First-principles data

## orthorhombic Ti₆NbAl₅ (Cmmm, #65), +0.8% biaxial strain in the (010) plane
HSE results
calculated band gap: 0.00 eV

## Na2OsCl6 (R-3), -1.5% biaxial strain in the (0001) plane, other dimensions held
HSE12s results
remark: doubtful
calculated band gap: 1.77 eV

## orthorhombic CsPbBr₃ (Pnma, #62)
HSE06@PBE results
calculated band gap: 3.63 eV

## monoclinic Sn₃Si₂GeN₈ (Cm, #8), at 5 GPa
evGW0@PBEsol results
calculated band gap: 2.29 eV

## hexagonal Nb₄Al₃ (P6/mmm, #191)
HSE12 results
calculated band gap: 0.00 eV

## double perovskite Ca₃WO₆, +0.5% biaxial strain in the (100) plane
GGA-PBEsol results
calculated band gap: 3.16 eV
measured: unstrained Ca3WO6 (P21/c): band gap 3.6 eV (powder, diffuse reflectance)

## Na5CuN2 (I4/mmm), +0.5% uniaxial strain along [001]
LDA results
calculated band gap: 0.00 eV

## cubic CaTlO₃ (Pm3̄m, #221)
rMGGAC results
calculated band gap: 0.00 eV

## Mg3FeO4 (Cmmm)
HSE results
remark: not the ground state
calculated band gap: 3.38 eV

## rhombohedral PtFe (R3̄m, #166)
OFR2 results
calculated band gap: 0.00 eV
measured: PtFe (P4/mmm): band gap 0 eV (metallic, no gap)

## cubic Cu₄As₆N₁₂O (I4̄3m, #217), at 12 GPa
GGA-PBEsol results
calculated band gap: 0.00 eV

## cubic TiV₄W (F4̄3m, #216)
r²SCAN results
calculated band gap: 0.00 eV

## tetragonal BaVCoP₂ (I4̄m2, #119), at 1.5 GPa
GGA-PBEsol results
calculated band gap: 0.00 eV

## tetragonal K₅PdAgO₂ (P4/mmm, #123), +2% uniaxial strain along [001]
M06-2X results
remark: doubtful
calculated band gap: 2.94 eV

## tetragonal PbCd₄Se₅ (I4̄, #82)
WC results
calculated band gap: 1.43 eV

## Li2PbSnS2Se2 (P2), +1.5% biaxial strain in the (001) plane, other dimensions held
HSE results
calculated band gap: 2.68 eV

## tetragonal ordered RhIn₀.₂Al₀.₈ (P4/mmm, #123)
HSE results
calculated band gap: 0.00 eV

## trigonal Co₂Mg₃ (P3̄m1, #164), on the lattice of Co2In3
HSE results
calculated band gap: 0.00 eV

## Zr4Cd (C2/m)
LDA results
calculated band gap: 0.00 eV

## TaPt3 (Pmmn)
HSE results
calculated band gap: 0.00 eV

## tetragonal TaP (I4₁md, #109), +1.6% uniaxial strain along [110]
HSE results
calculated band gap: 0.00 eV
measured: unstrained TaP (I41md): band gap 0 eV (metallic, no gap)

## hexagonal Ti₅Ge (P6̄2m, #189)
HISS results
calculated band gap: 0.00 eV

## tetragonal Zn₄GeTeSe₄ (I4/m, #87)
HSE results
calculated band gap: 0.00 eV

## CO2 (Pnma), at 4 GPa
LDA results
calculated band gap: 6.52 eV

## r-BN (R3m, #160), +1.5% shear strain between [1-100] and [11-20]
vdW-DF-C09 results
calculated band gap: 3.99 eV
measured: unstrained BN (3-layer polytype, R3m): optical gap 5.95 eV (8 K, micro-photoluminescence)

## CsCl-type ZnO
rSCAN results
calculated band gap: 0.00 eV
measured: ZnO (wurtzite, P63mc): band gap 3.37 eV (bulk)

## triclinic C₅H₆N₂O₄ (P1̄, #2)
LDA results
calculated band gap: 3.11 eV

## trigonal SrScNi₂Ga₂ (P3̄m1, #164), on the lattice of SrScPt2Ga2
WC results
calculated band gap: 0.00 eV

## trigonal SiSe₂ (P3̄m1, #164)
GW (G₀W₀@r²SCAN) results
calculated band gap: 1.22 eV
measured: SiSe2 (phase not stated): band gap 2.4 eV

## cubic TiAgCuAl (F4̄3m, #216), on the lattice of ScAgCuAl
HSE results
calculated band gap: 0.00 eV

## monoclinic C₁₆H₆Cl₂N₄ (P2₁/c, #14), at 6 GPa
HSE06+D3(BJ) results
calculated band gap: 1.85 eV

## CoCuAuNi2 (P4mm)
HISS results
calculated band gap: 0.00 eV